At the rev-vdW-DF2 level, a neutral vacant hafnium site (site 1 of 3) in trigonal Hf$_3$Pt$_2$S$_3$Se$_7$ [P3m1, no. 156] (45-atom supercell, elemental reference states) shows a formation energy E$_f$ of 6.57 eV.

At the GGA-PBEsol level, the orthorhombic Rb$_2$TiF$_5$(010) surface [Immm, no. 71] (9.5 Å thick film) shows a work function of 3.05 eV.

At the HSE06 hybrid DFT level, trigonal Ru$_4$RhNi [P3m1, no. 156] (remark: doubtful: it includes the strain energy of another functional's geometry) shows a formation energy per atom of 0.12 eV atom⁻¹.

At the PBEsol+D3(BJ) level, monoclinic Zn$_2$Si$_2$PSbAs$_2$ [C2, no. 5] shows a formation energy per atom of -0.03 eV atom⁻¹.

At the GGA-PBEsol level, titanium-site scandium in orthorhombic TiRhAs [Pnma, no. 62] (1-in-8 replacement) shows a DOS near E$_F$ (about ±0.4 eV) of 0.507 states/eV per atom.

According to GGA-PBEsol, carbon-site boron (4-fold site) in orthorhombic Ca$_3$C$_3$Cl$_2$ [Cmcm, no. 63] (8.33% B-doped) (remark: doubtful) has a total magnetic moment per cell of 0.333 μ_B and a largest local spin magnetic moment μ$_{spin}$ of 0.029 μ_B.

According to GGA-PBEsol, tetragonal VW$_4$Si$_3$ [I4/mcm, no. 140] has a lowest q = 0 optical phonon frequency ν$_{opt}$ (minus sign if imaginary) of 104.2 cm-1.

At the GGA-PBEsol level, TiWCoPtSi4 [Cm] (remark: doubtful: the cell and its end members may not have kept one structure) shows an alloy formation enthalpy from the P2/m parent compounds TiWPt$_2$Si$_4$ and TiWCo$_2$Si$_4$ of 17.33 meV per atom.

At the vdW-DF3-opt2 level, the hexagonal In$_3$AlO$_6$(11$\bar{2}$0) surface [P$\bar{6}$m2, no. 187] (6.8 Å thick film) shows an electron affinity (EA) of 5.17 eV.

According to r2SCAN meta-GGA, K substituting for Sr in cubic perovskite SrFeO3 [Pm-3m] (1 in 8) (remark: doubtful) has a total magnetic moment per cell of 30.72 μ_B.

According to r2SCAN meta-GGA, HfZn3AlGa2 [C2/m] has a crystal density of 7.241 g cm⁻³, an average nearest-neighbor distance ⟨d$_{NN}$⟩ of 2.749 Å, a unit-cell parameter a of 9.491 Å, a b of 5.556 Å, a c-axis length of 5.695 Å and a conventional unit cell angle β of 124.3 degrees.

At the vdW-DF2 level, Ti6W3Co2Ni [Cmmm] shows a Poisson's ratio from the Hill-averaged bulk and shear moduli of 0.356, a polycrystalline longitudinal elastic wave velocity v$_l$ of 5.007 km/s, a transverse wave speed c$_T$ in a polycrystalline solid of 2.366 km/s and an elastic-constant Debye temperature T$_D$ of 317.7 K.

At the r2SCAN meta-GGA level, gallium-site cadmium (site 2 of 3) in orthorhombic Mg$_2$NiGa$_8$ [Cmmm, no. 65] (1-in-24 replacement) shows a DOS near E$_F$ (about ±0.4 eV) of 0.332 states/eV per atom.

According to GGA-PBEsol, monoclinic Sc$_7$SnO$_{12}$ [C2, no. 5] (widely separated impurity pair) (remark: doubtful) has a calculated widest DOS gap near the Fermi level E$_F$ of 2.121 eV.

According to r2SCAN meta-GGA, the rhombohedral Au$_2$AgZn$_4$(0001) surface [R$\bar{3}$m, no. 166] (6.9 Å thick film) has a specific surface energy of 1.01 J/m².

According to r2SCAN meta-GGA, monoclinic Be$_2$Ge$_2$PAs$_3$ [C2, no. 5] has a unit-cell parameter a of 11.99 Å, a b of 5.352 Å, a c-axis length of 5.345 Å, a crystal density of 4.530 g cm⁻³, an average nearest-neighbor distance ⟨d$_{NN}$⟩ of 2.249 Å and a conventional unit cell angle β of 116.4 degrees.

According to GGA-PBEsol, Sb substituting for Bi in BaInBi4 [F-43m] (6.25% Sb) has a DOS near E$_F$ (about ±0.4 eV) of 0.509 states/eV per atom.

At the GGA-PBEsol level, the cubic VCo$_3$(111) surface [Pm$\bar{3}$m, no. 221] (10.0 Å thick film) (remark: doubtful) shows an average nearest-neighbor distance ⟨d$_{NN}$⟩ of 2.405 Å, a geometric slab thickness excluding atomic radii of 7.991 Å and a minimum atomic pair distance r$_{min}$ of 2.376 Å.

According to r2SCAN meta-GGA, neutral antisite zinc on the tin sublattice in tetragonal RuZnSn$_4$ [I4/mcm, no. 140] (cell size N$_{atoms}$ = 24) (remark: doubtful) has a DOS near E$_F$ (about ±0.4 eV) of 0.204 states/eV per atom.

At the HSE06 hybrid DFT level, the (010) surface of SrAgBi [Pnma] (9.9 Å film) shows a calculated E$_g$ of 0.20 eV.

According to r2SCAN meta-GGA, the tetragonal YScSi(100) surface [I4/mmm, no. 139] (6.3 Å thick film) has an average nearest-neighbor distance ⟨d$_{NN}$⟩ of 2.878 Å, a geometric slab thickness excluding atomic radii of 4.934 Å and a minimum atomic pair distance r$_{min}$ of 2.767 Å.

At the r²SCAN+rVV10 level, Ge substituting for Sb in In4P2AsSb [P-4m2] (1 in 4) shows a calculated energy gap between occupied and unoccupied states of 0.000 eV.

At the GGA-PBEsol level, Li2CuAs [Cmcm] shows a formation energy per atom of -0.49 eV atom⁻¹.

At the mBEEF level, a film with its surfaces parallel to the (100) planes of PdZrSb$_2$ (slab thickness of about 8 Å, indexed in the ordered cell, Sb atoms nearest the surface replaced with Sn) shows a work function of 4.36 eV.

At the rVV10 level, monoclinic W$_5$S$_7$Se$_3$ [Cm, no. 8] shows a hole effective mass (harmonic mean over directions) of 0.743 m0. Experiment gives WS1.4Se0.6 (hexagonal monolayer, P63/mmc) a hole mass of 0.5 m_e (monolayer, nano-ARPES).

At the PET-OMat-S+D3(BJ) (machine-learned potential) level, SrCa2Te3 [Immm] shows a lowest q = 0 optical phonon frequency ν$_{opt}$ (minus sign if imaginary) of 64.58 cm-1.

According to PET-OMat-S (machine-learned potential), orthorhombic V$_6$CrOsRu$_4$ [Immm, no. 71] has a volume of 13.4 Å³/atom.

At the r2SCAN meta-GGA level, neutral antisite nickel on the aluminum sublattice (next to 8 Al and 4 Mo) in tetragonal Mo$_2$NiAl$_5$ [P4/mmm, no. 123] (32-atom supercell, elemental reference states) shows a formation energy E$_f$ of 1.18 eV.

At the HSE06 hybrid DFT level, iron-site cobalt in trigonal Sr$_3$RuFe$_2$O$_9$ [P$\bar{3}$m1, no. 164] (1-in-6 replacement) shows a total magnetic moment per cell of 31 μ_B and a largest local spin magnetic moment μ$_{spin}$ of 3.915 μ_B.

At the r²SCAN+D3(BJ) level, monoclinic NbMo$_3$S$_7$Se [Cm, no. 8] shows a DOS near E$_F$ (about ±0.4 eV) of 0.284 states/eV per atom.

At the GGA-PBEsol level, monoclinic Hf$_5$ZrIr$_4$Cu$_2$ [C2/m, no. 12] (remark: doubtful: it relaxed to a cell whose proportions differ from the given one's by over 8%) shows a formation energy per atom of -0.67 eV atom⁻¹.

According to DFT-LDA, neutral antisite scandium on the aluminum sublattice in orthorhombic Sc$_4$InAlN$_6$ [Pmm2, no. 25] (cell size N$_{atoms}$ = 48) has a calculated widest DOS gap near the Fermi level E$_F$ of 0.479 eV and a calculated energy gap between occupied and unoccupied states of 0.479 eV.